[DFT (r2SCAN)] Sn2SSe3, sheet (remark: doubtful): ionization energy = 6.30 eV
[DFT (PBE)] Ruddlesden-Popper barium orthoplumbate (0 0 1) surface, film 20.1 angstroms in thickness: ionization energy = 3.98 eV
[DFT (PBE)] rhombohedral tetraaluminium tricarbide (11-20) surface, film 6.7 angstroms in thickness: ionization energy = 4.64 eV
[PBE+D3(BJ)] trigonal Mg2ZnO3 (10-10) surface [P-3m1], film 5.2 angstroms in thickness: ionization energy = 5.52 eV
[PBE+D3(BJ)] gallium monophosphide (1 1 0) surface, film 15.6 angstroms in thickness: ionization energy = 5.33 eV; vs measured: ionisation energy 5.95 eV ((110) face)
[HSE06@PBE] 3R-gallium monoselenide, two-dimensional crystal, thickness of 2 layers: ionization energy = 5.87 eV; vs measured: GaSe (P-6m2): ionisation energy 5.4 eV (ultraviolet photoemission in ultrahigh vacuum)
[PBE+D4] tetragonal Cd3F2Br4 (1 0 0) surface [I4/mmm], film 12.2 angstroms in thickness: ionization energy = 7.07 eV
[vdW-DF-cx] monoclinic MnNi2Cl6 [C2/m], two-dimensional crystal, thickness of 2 layers: ionization energy = 6.20 eV
[DFT (LDA)] Ga2NAs, (11-20) film, about 7 Å thick (on the ordered crystal's own axes), with P for the outermost As: ionization energy = 5.31 eV
[DFT (PBE)] monoclinic ZnSiS3 (0 1 0) surface [Cc], film 5.6 angstroms in thickness: ionization energy = 6.35 eV
[HSE06@PBE] tetragonal Bi2OS2 [P4/nmm], two-dimensional crystal, 1L: ionization energy = 5.20 eV
[LAK] orthorhombic SnSiO4 (0 1 0) surface [Cmmm], film 6.4 angstroms in thickness: ionization energy = 7.86 eV